Calculated properties

| Crystal | Space group | Case | measured | Functional | Remark | top zone-centre optical mode [cm-1] |
|---|---|---|---|---|---|---|
| monoclinic ordered Mg₀.₈₇₅Zn₀.₁₂₅O | P2/m, monoclinic | -1.5% equibiaxial strain in (010) | - | PBE | without LO-TO splitting | 660 |
| hexagonal ordered Ge₁.₅Si₁.₅N₄ | P6̄, hexagonal | - | - | PBE | without LO-TO splitting | 959 |
| Na3BrI2 | P-3m1 | +2% biaxial strain in the (0001) plane | - | PBE | without LO-TO splitting | 171 |
| tetragonal lead hafnium tin oxide (Pb₂HfSnO₆) | P4mm, tetragonal | - | - | MACE-MPA-0 (machine-learned potential) | without LO-TO splitting | 694 |
| rock-salt InN | Fm-3m | - | InN (F-43m): highest zone-centre phonon = 457 cm⁻¹ (film, Raman scattering) | revPBE | without LO-TO splitting | 239 |
| SnSiO4 | P21 | - | - | PBEsol | without LO-TO splitting | 1104 |
| monoclinic lithium copper cobalt oxide (Li₄CuCoO₄) | P2/m, monoclinic | - | - | MACE-MPA-0 (machine-learned potential) | without LO-TO splitting | 549 |
| B2 CoAl | Pm-3m | +1% biaxial strain in the (001) plane | - | PBE | without LO-TO splitting | 320 |
| marcasite-type OsP₂ | Pnnm, orthorhombic | uniaxially strained by +2% along [100] | - | r2SCAN | without LO-TO splitting | 531 |
| orthorhombic HfGeO₄ | Cmmm, orthorhombic | - | - | PBE | without LO-TO splitting | 773 |
| trigonal gallium aluminum antimonide (Ga₅AlSb₆) | P31m, trigonal | - | - | PET-OMat-S (machine-learned potential) | without LO-TO splitting | 290 |
| SnSSe | C2/m | - | - | LDA | without LO-TO splitting | 305 |